Calculated properties

DFT-PBEsol run on W2AuAl5 in P4/mmm, tetragonal, neutral Au vacancy, calculated in a cell of 32 atoms finished: mean density of states in a window of roughly ±0.4 eV centred on EF = 0.320 states/eV per atom
AM05 run on RuNiAgAl2 in I4mm, tetragonal finished: mean density of states in a window of roughly ±0.4 eV centred on EF = 0.523 states/eV per atom
DFT-r2SCAN run on LiHg3 in P6_3/mmc, hexagonal, Cu incorporated on the Li sublattice, doped at 1 in 6, biaxially strained by +1.2% in the (0001) plane finished: mean density of states in a window of roughly ±0.4 eV centred on EF = 0.261 states/eV per atom
DFT-r2SCAN run on TaWN2 in P-6m2, hexagonal finished: mean density of states in a window of roughly ±0.4 eV centred on EF = 0.400 states/eV per atom
DFT-PBEsol run on CaCu5-type LaCu5 in P6/mmm, hexagonal, Au incorporated on the Cu sublattice (8-fold site), doped with 10% gold finished: mean density of states in a window of roughly ±0.4 eV centred on EF = 0.592 states/eV per atom
DFT-r2SCAN run on ScAgGe in P31m, trigonal finished: mean density of states in a window of roughly ±0.4 eV centred on EF = 0.206 states/eV per atom
WC run on 9R Li in R-3m, rhombohedral, neutral single vacancy (site 2 of 2), calculated in a cell of 48 atoms finished: mean density of states in a window of roughly ±0.4 eV centred on EF = 0.470 states/eV per atom
DFT (LDA) run on β-NiAl, neutral Al vacancy, calculated in a cell of 32 atoms finished: mean density of states in a window of roughly ±0.4 eV centred on EF = 0.469 states/eV per atom
DFT-PBEsol run on TiNb2N3 in P2_1/m, monoclinic, Bi incorporated on the Ti sublattice, on 1 of 4 sublattice sites finished: mean density of states in a window of roughly ±0.4 eV centred on EF = 0.345 states/eV per atom
WC run on ε-Fe2N-type W2C, F incorporated on the C sublattice (site 1 of 2), on 1 of 9 sublattice sites finished: mean density of states in a window of roughly ±0.4 eV centred on EF = 0.598 states/eV per atom
DFT (LDA) run on In3GaAs2Sb2 in Pm, monoclinic, neutral Cu interstitial, calculated in a cell of 32 atoms finished: mean density of states in a window of roughly ±0.4 eV centred on EF = 0.383 states/eV per atom
DFT (LDA) run on monoclinic Cr5Te8 in C2/m, monoclinic finished: mean density of states in a window of roughly ±0.4 eV centred on EF = 0.443 states/eV per atom, degree of spin polarisation around EF = 56.35 %, largest local spin magnetic moment μ_spin = 2.925 μB
optB88-vdW run on α-Al finished: mean density of states in a window of roughly ±0.4 eV centred on EF = 0.412 states/eV per atom, arithmetic mean of the Voigt and Reuss shear moduli = 19.26 GPa, E_Hill = 52.88 GPa, elastic modulus C11 = 91.62 GPa, elastic modulus C12 = 58.27 GPa, elastic modulus C44 = 21.20 GPa [experimental value: shear modulus = 26.2 GPa (fcc), Young's modulus = 72 GPa (fcc, 293 K), C11 = 108.2 GPa (fcc), C12 = 62 GPa (fcc, single crystal, 298 K), C44 = 28.3 GPa (at room temperature, on a single crystal)]
revTPSS run on Cu3Zn3P4 in P-43m, cubic finished: mean density of states in a window of roughly ±0.4 eV centred on EF = 0.412 states/eV per atom
DFT-PBE run on PtAu in P4/mmm, tetragonal finished: mean density of states in a window of roughly ±0.4 eV centred on EF = 0.815 states/eV per atom, mixing energy relative to Pt and Au in the Fm-3m structure = 76.03 meV per atom
PBE+D3(BJ) run on SrZn13 in Fm-3c, cubic finished: mean density of states in a window of roughly ±0.4 eV centred on EF = 0.155 states/eV per atom
SCAN run on ScNbB4 in Pmmm, orthorhombic, S incorporated on the B sublattice (site 2 of 2), on 1 of 16 sublattice sites finished: mean density of states in a window of roughly ±0.4 eV centred on EF = 0.252 states/eV per atom
DFT-r2SCAN run on La2Zn in I4/mcm, tetragonal finished: mean density of states in a window of roughly ±0.4 eV centred on EF = 1.106 states/eV per atom, maximum zone-centre vibrational frequency of the computational cell = 205.7 1/cm
optB88-vdW run on TiSnS4 in P2/m, Bi substituting for Ti, 1 in 4 finished: mean density of states in a window of roughly ±0.4 eV centred on EF = 0.245 states/eV per atom
rev-vdW-DF2 run on SbTaS2Se2 in P-6m2, hexagonal finished: mean density of states in a window of roughly ±0.4 eV centred on EF = 0.555 states/eV per atom
DFT-PBE run on MgHgB4C4 in P2/m, monoclinic, neutral B vacancy (site 2 of 2), calculated in a cell of 40 atoms finished: mean density of states in a window of roughly ±0.4 eV centred on EF = 0.246 states/eV per atom
DFT-PBEsol run on PdPt3 in Pm-3m, cubic (remark: doubtful) finished: mean density of states in a window of roughly ±0.4 eV centred on EF = 1.494 states/eV per atom, mixing energy relative to Pd and Pt in the Fm-3m structure = -21.45 meV per atom
DFT-PBE run on Ag6InSn in Pmm2, orthorhombic, neutral Sn vacancy, calculated in a cell of 32 atoms finished: mean density of states in a window of roughly ±0.4 eV centred on EF = 0.283 states/eV per atom
DFT-PBEsol run on YCu2Er in Fm-3m, cubic, Li incorporated on the Cu sublattice, on 1 of 16 sublattice sites finished: mean density of states in a window of roughly ±0.4 eV centred on EF = 1.679 states/eV per atom, degree of spin polarisation around EF = -62.37 %, largest local spin magnetic moment μ_spin = 2.537 μB
DFT-r2SCAN run on O3-NaTiO2 in R-3m finished: mean density of states in a window of roughly ±0.4 eV centred on EF = 0.323 states/eV per atom, degree of spin polarisation around EF = 77.95 %, largest local spin magnetic moment μ_spin = 0.872 μB
DFT-PBE run on Li2Zn in Cm, monoclinic, neutral Li vacancy (site 1 of 2), calculated in a cell of 27 atoms finished: mean density of states in a window of roughly ±0.4 eV centred on EF = 0.389 states/eV per atom
DFT-PBE run on Au2Bi in Fd-3m, cubic, neutral Au-on-Bi antisite, calculated in a cell of 24 atoms finished: mean density of states in a window of roughly ±0.4 eV centred on EF = 0.310 states/eV per atom
DFT-PBEsol run on Ti5C2N3 in I4/mmm, Hf substituting for Ti (next to 2 C and 4 N), 10% Hf finished: mean density of states in a window of roughly ±0.4 eV centred on EF = 0.325 states/eV per atom
DFT-PBE run on W3MoSi8 in Pmmm, neutral W vacancy (site 2 of 2), 24-atom cell (remark: doubtful: the average over energy may be far from the value at the Fermi level itself, and can even change the other way) finished: mean density of states in a window of roughly ±0.4 eV centred on EF = 0.157 states/eV per atom
DFT (LDA) run on RhCuAl4 in I422, tetragonal, Au incorporated on the Rh sublattice, on 1 of 4 sublattice sites finished: mean density of states in a window of roughly ±0.4 eV centred on EF = 0.410 states/eV per atom
DFT-PBEsol run on ε-HfH2 in I4/mmm finished: mean density of states in a window of roughly ±0.4 eV centred on EF = 0.189 states/eV per atom
DFT-PBE run on WSiC2 in P6_3mc, hexagonal, neutral native W interstitial, calculated in a cell of 32 atoms finished: mean density of states in a window of roughly ±0.4 eV centred on EF = 0.387 states/eV per atom